Calculated properties

formula  space group  system  method  remark  result  experimental value
TiVO4  I-4m2  -  PBE  -  density of states N(E) averaged over approximately EF ± 0.2 eV 0.547 states/eV per atom; spin polarization around the Fermi energy 95.23 %; maximum local spin moment 0.786 μB  -
Pd2Ni2GeSi3  Pm  +4.5% shear strain between [010] and [100]  SevenNet-0 (machine-learned potential)  doubtful: it relaxed to a cell whose proportions differ from the given one's by over 8%  ΔE vs. the undeformed cell 5.250 meV/atom; tangential stress 2.661 GPa  -
Ni2In3  P-3m1  -  PET-OMat-S (machine-learned potential)  -  volume per atom 18 Å^3/atom  volume 17.65 Å³/atom (diffraction)
GaP  R-3m  -  PBE  -  GH 49.93 GPa; Hill Young's modulus EH 120.7 GPa; C11 138.3 GPa; C12 36.81 GPa; C13 24.56 GPa  GaP (zincblende, F-43m): shear modulus 58 GPa (isotropic polycrystal average), Young's modulus 142.9 GPa (isotropic polycrystal average)
ZrPtS4  -  sheet, -1% uniaxial strain in its plane, at right angles to a shortest lattice vector  GFN1-xTB (tight binding)  -  lowest q = 0 optical phonon frequency ν_opt (minus sign if imaginary) -32.17 1/cm  -
Ca2SiCO6  R32  -  HSE06@PBE  -  calculated minimum direct band gap 5.827 eV  -
Tl2Au2SnS4  Ibam  -  PBE  -  heat of formation -0.3 eV/atom  -
InGa2AlS6  R3  -  LDA  -  heat of formation -0.8 eV/atom  -
PbSiAs2  -  2D form  HSE06  -  calculated VBM–CBM gap 0.8 eV  -
Pb3In2O6  I4/mmm  -  HSE06  -  calculated minimum direct band gap 2.209 eV  -
Na2ZnSiO4  Pc  -  r2SCAN  -  me* 0.43 m₀  -
Ga3AlN4  Cm  +3% biaxial strain in the (001) plane  PBE  -  ΔE vs. the undeformed cell 19.07 meV/atom; mean biaxial stress (tension positive) 8.675 GPa  -
ordered MoS1.5Se0.5  P3m1  -0.5% uniaxial strain along [11-20]  LDA  -  calculated minimum direct band gap 1.357 eV  -
Zr2WTiSi4  Pm  -  SevenNet-0 (machine-learned potential)  -  heat of formation -0.7 eV/atom  -
Cs3Bi  Fm-3m  -  GW (G₀W₀@PBEsol)  -  calculated minimum direct band gap 1.133 eV  -
AuAg2Sb2  Aea2  -  PBE  -  density of states N(E) averaged over approximately EF ± 0.2 eV 0.291 states/eV per atom  -
KSc2AgO4  C2/m  +3% uniaxial strain along [100]  PBEsol  -  ΔE vs. the undeformed cell 0.761 meV/atom; uniaxial tensile stress (negative in compression) 0.840 GPa  -
CuZnO2  R-3m  at 12 GPa  r2SCAN+rVV10  -  magnetic moment per atom 0.2 μ_B/atom  -
TiMo6Al  Pm-3  +1.5% uniaxial strain along [111]  PET-OMat-S (machine-learned potential)  -  ΔE vs. the undeformed cell 2.362 meV/atom; uniaxial tensile stress (negative in compression) 3.304 GPa  -
Ba2AlTaO6  Fm-3m  started as Fm-3m  LDA  -  bulk modulus B0 191 GPa  -
ZnCoF4  Cmmm  -  mBJ  -  magnetic moment per atom 0.5 μ_B/atom  -
TaN  P-62m  -1.5% biaxial strain in the (0001) plane  PET-OMAD-S (machine-learned potential)  -  volume per atom 11 Å^3/atom  unstrained TaN (P-62m): volume 11.34 Å³/atom (diffraction)
BiPb2TaO6  Fm-3m  -  PBE  without LO-TO splitting  ω_max(Γ) 802 1/cm  -
Co6TiSiGe5  P6mm  -  PBE  -  density of states N(E) averaged over approximately EF ± 0.4 eV 0.732 states/eV per atom; maximum local spin moment 0.000 μB; spin polarization around the Fermi energy -1.09 %  -